Within SevenNet-l3i5 (machine-learned potential), Ag<sub>3</sub>Rh<sub>2</sub>Sc<sub>3</sub> [P-62m] (remark: without LO-TO splitting) is found to have an ω<sub>max</sub>(Γ) of 230 cm⁻¹. Within DFT (PBEsol), Co<sub>3</sub>Hf<sub>2</sub>Zr [P4/mmm] is found to have a stiffness matrix element C44 of 48.88 GPa, a Voigt-Reuss-Hill Poisson ratio ν<sub>VRH</sub> of 0.370, a longitudinal sound velocity v<sub>l</sub> (polycrystalline) of 4.324 km/s, a polycrystalline transverse sound velocity of 1.967 km/s and a Debye temperature from elastic constants of 266.3 K. Within DFT (PBEsol), NiP<sub>3</sub>Si<sub>2</sub> [Cc] is found to have an enthalpy of formation of -0.3 eV/atom. Within PET-OMat-S+D3(BJ) (machine-learned potential), SiBr3 [R-3] is found to have a mean atomic volume of 34 Å^3/atom. Experiment gives SiBr3 (C2/m) a volume of 33.76 Å³/atom (173 K, diffraction). Within PBEsol+DMFT, AgAl<sub>5</sub>CoCu [P3m1] is found to have a highest long-lived on-site d-electron moment in the paramagnetic (PM) phase of 0.064 μB, a largest instantaneous d-shell magnetic moment of 1.296 μB and a quasiparticle mass renormalisation of 1.087. Hf<sub>4</sub>In<sub>5</sub>Pt<sub>2</sub> [P2/m] was studied in PET-MAD-S 1.6 (machine-learned potential), where its enthalpy of formation equals -0.6 eV/atom. Ca<sub>2</sub>Cu<sub>2</sub>O<sub>2</sub>S<sub>2</sub>Zn [I4/mmm] was studied in DFT (r2SCAN), where its a-axis length equals 3.919 Å, its unit-cell edge length c equals 17.08 Å, its mass density equals 4.669 g/cm3, its avg. NN distance r<sub>NN</sub> equals 2.270 Å, its shortest O nearest-neighbour distance equals 1.959 Å and its longest center-to-vertex distance in the O coordination polyhedron equals 1.959 Å. Cd<sub>4</sub>Se<sub>7</sub>TeZn<sub>4</sub> [Pmm2] was studied in hybrid DFT (HSE06), where its enthalpy of formation equals -0.8 eV/atom. Within WC, Cd<sub>5</sub>MgSe<sub>3</sub>Te<sub>3</sub> [Pm] is found to have an average electron effective mass of 0.07 m_e. Within MS0, lithium ozonide (LiO<sub>3</sub>) [Imm2] (+2.4% shear deformation between [010] and [100]) is found to have a mean density of states in a window of roughly ±0.2 eV centred on E<sub>F</sub> of 0.200 states/eV per atom, a mean magnitude of the group velocity on the Fermi surface of 3.369 10⁵ m/s, a strain energy per atom of 0.511 meV atom⁻¹ and a shear stress of 0.685 GPa. magnesium orthostannate (Mg<sub>2</sub>SnO<sub>4</sub>) [Cmc2<sub>1</sub>] was studied in hybrid DFT (HSE06), where its enthalpy of formation equals -2.3 eV/atom. Within hybrid DFT (HSE06), thortveitite-type manganese pyroarsenate (magnetic ordering: ferromagnetic) (remark: doubtful: it includes the strain energy of another functional's geometry) is found to have an enthalpy of formation of -1.6 eV/atom. Within hybrid DFT (HSE06), Ti3VMoN5 [R3m] is found to have a mean density of states in a window of roughly ±0.2 eV centred on E<sub>F</sub> of 0.378 states/eV per atom. AuCClSe [Cmcm] ((010)-plane biaxial strain: -1.5%) was studied in DFT-LDA, where its hole effective mass (harmonic mean over directions) equals 1.298 m_e. Ge<sub>3</sub>S<sub>2</sub>Te<sub>4</sub> [P3m1] was studied in r²SCAN+D3(BJ), where its mean density of states in a window of roughly ±0.2 eV centred on E<sub>F</sub> equals 0.606 states/eV per atom. GaIn<sub>6</sub>Sr<sub>2</sub> [P-3m1] was studied in DFT-LDA (remark: doubtful), where its mean density of states in a window of roughly ±0.2 eV centred on E<sub>F</sub> equals 0.380 states/eV per atom.